DFT (r2SCAN) gives Fe2N [Pbcn] a spin polarisation of a current along its best direction of 6 %, a largest altermagnetic splitting of 0.80 eV, a mean altermagnetic splitting of 0.127 eV and a lead of the best altermagnetic order over the best other of 16.9 meV per magnetic atom.

r2SCAN+U gives SnFeLiO4 [Pmc2_1] a largest atomic moment of 3.98 μB, a magnetisation of 0.00 T and a lead of parallel spins over the best other order of -11 meV per magnetic atom.

DFT (r2SCAN) predicts that CrIrPt2 [P4/mmm] has a density of 18.27 g/cm³, an energy above competing phases of 61 meV/atom, a cohesive energy of 5.74 eV/atom and a states at Fermi level of 1.06 per eV per atom.

hybrid DFT (HSE06) gives SrGe4O9 [P321] a calculated band gap of 5.2 eV.

DFT (r2SCAN) gives YbLuO3 [R3c] a largest atomic moment of 0.93 μB and a magnetisation of 0.17 T.

r2SCANh gives NaAl3P2Se2 [P-4m2] a calculated band gap of 2.7 eV.

DFT (r2SCAN) predicts that PbLaMgOsO6 [R3] has a net moment of 0.0 μB/atom.

HSE06+D3 gives GaSe [C2/m] a calculated least direct gap of 1.76 eV, a density of 5.12 g/cm³ and an energy above competing phases of 84 meV/atom. When GaSe (P-6m2) is measured, the smallest direct gap is 2.13 eV (10 K, quoted from Cingolani 1988). When GaSe (phase not stated) is measured, the density is 5 g/cm³.

r2SCAN+rVV10 predicts that Ba2P2PoS5 [P-1] has an energy of formation of -1.2 eV/atom.

r2SCAN+rVV10 predicts that AlRbSiO4 [P6_3] has a density of 3.26 g/cm³, an energy above competing phases of -44 meV/atom and a cohesive energy of 6.03 eV/atom. Experiment gives AlRbSiO4 (Pna21) a density of 3.14 g/cm³.

DFT (PBE) predicts that ThCr2Si2-type BaPd2As2 [I4/mmm] has a calculated band gap of 0.0 eV. As measured, it has a band gap of 0 eV (a metal, no gap).

r2SCAN+rVV10 gives NiTa3Se [P4/nmm] a depth of a free layer's highest filled level below the vacuum's of 3.86 eV, a step in the vacuum level across a free layer of 0.00 eV, a calculated excess of a free layer's band gap over the crystal's of 0.00 eV, a net moment of a free layer of 0 μB per nm² and an exfoliation energy of 33.2 meV/Å².

DFT (r2SCAN) gives CdNa4S3 [Imm2] a volume of 24 Å³/atom.

DFT (r2SCAN) gives MgZr3Ga2 [Pmma] a volume of 19 Å³/atom.

vdW-DF-cx gives NbSeCl [P-3m1] a density of 5.61 g/cm³.

DFT (LDA) predicts that LiOH·H2O [P2] (compare: structure) has a volume in LDA of 6.14 Å³ per atom and a formation energy in LDA of -1.464 eV per atom. Measurements on LiH3O2 (C2/m) find a volume of 7.59 Å³/atom (diffraction). Measurements on LiOH(H2O) (C2/m) find a formation enthalpy of -1.362 eV/atom (298 K).